| Crystal | Symmetry | Method | Remark | Theoretical band gap [eV] | measured |
|---|---|---|---|---|---|
| GeInSe | R$\bar{3}$m, no. 166 | r²SCAN+rVV10 | - | 0.3 | - |
| LiMgO$_{4}$Sb | P4$_{1}$22, no. 91 | HSE06 | - | 4.6 | - |
| Cd$_{8}$Hg$_{2}$LiMoS$_{12}$ | P1, no. 1 | HSE06 | - | 0.8 | - |
| ScTiN2 | Fd-3m | r2SCAN | - | 0.0 | - |
| Cd9Te7Se2 | Cmc21 | HSE06 | - | 1.5 | - |
| Hf6Ti3C2N6 | P-31m | r2SCAN | - | 0.0 | - |
| CuRb$_{2}$Se$_{2}$TaTe$_{2}$ | C2/c, no. 15 | HSE06 | - | 2.4 | - |
| Br$_{2}$Cs$_{2}$I$_{2}$Mg | I4/mmm, no. 139 | HSE06 | - | 4.0 | - |
| Al2TiO5 | Amm2 | r2SCAN | - | 3.7 | - |
| F$_{48}$Fe$_{7}$PtZr$_{8}$ | C2/m, no. 12 | r²SCAN+U | - | 1.6 | - |
| CuFe$_{2}$O$_{4}$ (copper ferrite) | P4$_{1}$22, no. 91 | HSE06 | - | 2.9 | - |
| CPt$_{2}$Ta$_{2}$ | P$\bar{3}$m1, no. 164 | r2SCAN | - | 0.0 | - |
| Hf2N2Te | C2/c | HSE06 | - | 2.0 | - |
| GeMgNd$_{2}$O$_{6}$ | P2$_{1}$/c, no. 14 | HSE06 | 4f levels left out | 6.6 | - |
| Al$_{2}$GePt$_{5}$ | Pbam, no. 55 | r2SCAN | - | 0.0 | - |
| SnS$_{2}$ (tin disulfide) | P$\bar{3}$1c, no. 163 | HSE06 | - | 2.4 | SnS2 (berndtite, P-3m1): band gap 2.1 eV |
| F$_{6}$PdZn | R$\bar{3}$, no. 148 | r²SCAN0 | - | 5.2 | - |
| GeAs (germanium arsenide) | I4$_{1}$/a, no. 88 | HSE06 | - | 0.2 | GeAs (monoclinic layered, C2/m): band gap 0.8 eV (single crystal, 77 K, scanning tunnelling spectroscopy) |
| Ti7N8 | P-3m1 | r2SCAN | - | 0.0 | - |
| As$_{2}$Mg$_{4}$Te$_{3}$Zn$_{2}$ | P6$_{3}$/mmc, no. 194 | HSE06 | - | 1.3 | - |
| AlOZr$_{3}$ | Pm$\bar{3}$m, no. 221 | r2SCAN | - | 0.0 | - |
| In$_{14}$La$_{16}$O$_{48}$RuSn | P$\bar{1}$, no. 2 | r²SCANh | - | 1.9 | - |
| CsSiF5 | R3m | HSE06 | - | 7.9 | - |
| Ba2Sr3O(O2)4 | P1 | HSE06 | - | 4.7 | - |
| Ca2Ni3 | R-3m | r2SCAN | - | 0.0 | - |
| AlHg$_{2}$LiO$_{4}$ | Pma2, no. 28 | HSE06 | - | 3.1 | - |
| GeO$_{6}$Sr$_{2}$Zr | Pnma, no. 62 | HSE06 | - | 5.2 | - |
| BeCN$_{2}$ | Cmc2$_{1}$, no. 36 | HSE06 with spin-orbit coupling | - | 1.9 | - |
| B$_{2}$O$_{4}$Ra | Pnnm, no. 58 | HSE06 | - | 6.5 | - |
| O$_{12}$TiW$_{3}$Zn$_{4}$ | Cm, no. 8 | DD-RSH-CAM with spin-orbit coupling | - | 3.0 | - |
| PbPtCl4 | Cmc21 | HSE06 | - | 3.0 | - |
| ordered MgTe$_{0.25}$Se$_{0.75}$ | P3m1, no. 156 | HSE06 | - | 2.6 | - |